Computed values

Al4P2AsSb (R3m) was studied in PET-MAD-S 1.6 (machine-learned potential), where its volume per atom equals 23 Å³ per atom.

Sc2TiSiO7 (Cm) was studied in LDA, where its volume per atom equals 12 Å³ per atom.

Within PET-OMat-S (machine-learned potential), MnSnAs2O8 (C2/m) is found to have a volume per atom of 14 Å³ per atom.

GeSc2Te4 (I-4m2) was studied in PBEsol, where its volume per atom equals 28 Å³ per atom.

NiAl (R-3m) was studied in PBEsol, where its volume per atom equals 12 Å³ per atom. Experimentally, NiAl (Pm-3m) has a volume of 11.96 Å³/atom (diffraction).

EuAg2Au3 (P6/mmm) was studied in PBEsol, where its volume per atom equals 20 Å³ per atom.

t-zirconia was studied in PBE, where its volume per atom equals 11 Å³ per atom. Measurements on ZrO2 (P42/nmc) find a volume of 11.13 Å³/atom (diffraction).

Within PET-MAD-S 1.6+D3(BJ) (machine-learned potential), Bi2OS2 (P4/nmm) is found to have a volume per atom of 22 Å³ per atom.